## trigonal MgZn3S4 in P3m1
MACE-MPA-0 (machine-learned potential) results
formation energy: -0.96 eV/atom

## monoclinic In8Te3Se3S2 in Pm
PBE+D3(BJ) results
volume: 30.8 Å³/atom

## MgZnO2 in Cm, -1.5% uniaxial strain along [100]
DFT (PBE) results
mean electron effective mass: 0.26 m_e

## trigonal TiS2 in P-3m1, biaxial ε∥ = +1%, (0001) plane
DFT (r2SCAN) results
calculated band gap: 0.00 eV
measured: unstrained TiS2 (CdI2 type, P-3m1): band gap = 0.3 eV (single crystal)

## trigonal GeBi2Sb2Te7 in P3m1
rVV10 results
remark: doubtful: the gap is so narrow that the bands may be inverted
mean electron effective mass: 0.11 m_e

## orthorhombic CrB4 in Immm, (010)-plane biaxial strain: +3%, cell clamped out of plane
DFT (PBEsol) results
mean distance to the nearest neighbour: 1.850 Å
shortest distance from B to its first shell of neighbours: 1.778 Å
longest distance from B to its first shell of neighbours: 1.860 Å

## HfMoSi in F-43m, on the lattice of HfCoSi
DFT (PBEsol) results
remark: doubtful
density of states within about 0.2 eV of the Fermi level: 0.410 states/eV per atom

## tetragonal Co2SiGe in P4/mmm, under uniaxial strain of +1% in the [110] direction
DFT (PBEsol) results
calculated band gap: 0.00 eV

## CaCu5-type YCo5, biaxial ε∥ = -1.5%, (10-10) plane
DFT (PBE) results
volume: 13.6 Å³/atom
measured: unstrained YCo5 (P6/mmm): volume = 14.06 Å³/atom (diffraction)

## Li4AsH in I41/a
DFT (PBE) results
mean electron effective mass: 0.32 m_e

## monoclinic Ag2SiTe3 in Cc
MACE-MPA-0 (machine-learned potential) results
lowest optical phonon at the zone centre (negative if imaginary): 27.83 cm⁻¹

## hexagonal Mn2OTe in P-6m2
hybrid DFT (HSE06) results
calculated band gap: 0.00 eV